{"compound": "NiCu", "space_group": "R-3m", "system": "(10-11)-oriented surface, 8.5 Å thick film", "method": "r²SCAN+rVV10", "density of states N(E) averaged over approximately EF ± 0.2 eV [states/eV per atom]": 0.749, "spin polarization around the Fermi energy [%]": -56.47, "highest spin magnetic moment among all atomic sites [μB]": 0.853}
{"compound": "Z-phase NbCrN", "system": "(101)-oriented surface, 8.3 Å thick film", "method": "DFT (r2SCAN)", "density of states N(E) averaged over approximately EF ± 0.2 eV [states/eV per atom]": 0.626}
{"compound": "MgZr3N4", "space_group": "I4/mmm", "method": "r²SCAN+D3(BJ)", "density of states N(E) averaged over approximately EF ± 0.2 eV [states/eV per atom]": 0.212}
{"compound": "Sc2Sb", "space_group": "P4/nmm", "system": "(101)-oriented surface, 3.7 Å thick film", "method": "DFT (PBEsol)", "density of states N(E) averaged over approximately EF ± 0.2 eV [states/eV per atom]": 2.267}
{"compound": "BaMn2Bi2", "space_group": "I4/mmm", "experimental value": "ordered moment 3.83 μB (ThCr2Si2-type, single crystal, for Mn, 4 K, single-crystal neutron diffraction)", "method": "HSEsol", "remark": "not the ground state", "density of states N(E) averaged over approximately EF ± 0.2 eV [states/eV per atom]": 0.312, "spin polarization around the Fermi energy [%]": -17.89, "highest spin magnetic moment among all atomic sites [μB]": 4.501}
{"compound": "Nb8Ni", "space_group": "I4/mmm", "system": "(110)-oriented surface, 20.3 Å thick film", "method": "DFT (PBEsol)", "density of states N(E) averaged over approximately EF ± 0.2 eV [states/eV per atom]": 1.085}
{"compound": "Ca2Au2Zn", "space_group": "P4/mbm", "system": "(100)-oriented surface, 11.0 Å thick film", "method": "DFT (PBEsol)", "remark": "doubtful", "density of states N(E) averaged over approximately EF ± 0.2 eV [states/eV per atom]": 0.452}
{"compound": "KScRu2O6", "space_group": "Imm2", "system": "(100)-oriented surface, 11.3 Å thick film", "method": "BEEF-vdW", "density of states N(E) averaged over approximately EF ± 0.2 eV [states/eV per atom]": 0.516, "spin polarization around the Fermi energy [%]": -5.36, "highest spin magnetic moment among all atomic sites [μB]": 1.316}
{"compound": "CaPt2In", "space_group": "P6_3/mmc", "system": "(10-10)-oriented surface, 7.9 Å thick film", "method": "mBEEF", "remark": "doubtful", "density of states N(E) averaged over approximately EF ± 0.2 eV [states/eV per atom]": 0.421}
{"compound": "ZrTe3", "space_group": "P2_1/m", "method": "DFT (LDA)", "density of states N(E) averaged over approximately EF ± 0.2 eV [states/eV per atom]": 0.301}
{"compound": "FeRh2In", "space_group": "Fm-3m", "system": "(110)-oriented surface, 4.4 Å thick film", "method": "DFT (r2SCAN)", "density of states N(E) averaged over approximately EF ± 0.2 eV [states/eV per atom]": 0.508, "spin polarization around the Fermi energy [%]": -20.62, "highest spin magnetic moment among all atomic sites [μB]": 3.464}
{"compound": "Cr2B", "space_group": "Fddd", "system": "(010)-oriented surface, 5.5 Å thick film", "method": "r²SCAN+rVV10", "density of states N(E) averaged over approximately EF ± 0.2 eV [states/eV per atom]": 0.822}
{"compound": "SrIrCuZn", "space_group": "R3m", "system": "(11-20)-oriented surface, 10.7 Å thick film", "method": "hybrid DFT (HSE06)", "density of states N(E) averaged over approximately EF ± 0.2 eV [states/eV per atom]": 0.310}
{"compound": "HfVGe", "space_group": "P4/nmm", "system": "(100)-oriented surface, 11.0 Å thick film", "method": "r²SCAN+SOC", "density of states N(E) averaged over approximately EF ± 0.2 eV [states/eV per atom]": 0.672}
{"compound": "YInBi2", "system": "(110) thin film, thickness ≈ 9 Å, Sc substituted for the outermost Y", "method": "DFT (PBEsol)", "remark": "doubtful", "density of states N(E) averaged over approximately EF ± 0.2 eV [states/eV per atom]": 0.584}
{"compound": "Pt5In", "space_group": "Cmmm", "method": "r²SCAN+D3(BJ)+SOC", "density of states N(E) averaged over approximately EF ± 0.2 eV [states/eV per atom]": 0.865}
{"compound": "Mg3Au2Zn2", "space_group": "Cmmm", "system": "(110)-oriented surface, 11.9 Å thick film", "method": "optPBE-vdW", "density of states N(E) averaged over approximately EF ± 0.2 eV [states/eV per atom]": 0.406}
{"compound": "InAlAsSb", "space_group": "Pmmn", "system": "(100)-oriented surface, 17.5 Å thick film", "method": "GAM", "remark": "doubtful", "density of states N(E) averaged over approximately EF ± 0.2 eV [states/eV per atom]": 0.371}
{"compound": "MgSc2N", "space_group": "P6_3/mmc", "system": "(11-20)-oriented surface, 6.4 Å thick film", "method": "DFT (r2SCAN)", "density of states N(E) averaged over approximately EF ± 0.2 eV [states/eV per atom]": 0.982}
{"compound": "AuIn2SnBi", "space_group": "P3m1", "system": "(11-20)-oriented surface, 4.5 Å thick film", "method": "hybrid DFT (HSE06)", "remark": "doubtful", "density of states N(E) averaged over approximately EF ± 0.2 eV [states/eV per atom]": 0.370}
{"compound": "Nb5Al", "space_group": "Cmmm", "system": "(010)-oriented surface, 13.6 Å thick film", "method": "DFT (LDA)", "density of states N(E) averaged over approximately EF ± 0.2 eV [states/eV per atom]": 1.036}
{"compound": "MgRh2Bi4", "space_group": "R-3m", "method": "DFT (PBEsol)", "density of states N(E) averaged over approximately EF ± 0.2 eV [states/eV per atom]": 0.484, "VRH shear modulus G [GPa]": 22.97, "VRH-averaged elastic modulus E [GPa]": 62.75, "single-crystal elastic constant C11 [GPa]": 107.9, "single-crystal elastic constant C12 [GPa]": 71.19, "single-crystal elastic constant C13 [GPa]": 63.57}
{"compound": "HfTi2Al4", "space_group": "I4/mmm", "system": "(101)-oriented surface, 16.6 Å thick film", "method": "r²SCAN+SOC", "density of states N(E) averaged over approximately EF ± 0.2 eV [states/eV per atom]": 0.792}
{"compound": "GaSb", "system": "(100) film, about 14 Å thick, with Bi for the outermost Sb", "method": "DFT (LDA)", "density of states N(E) averaged over approximately EF ± 0.2 eV [states/eV per atom]": 0.446}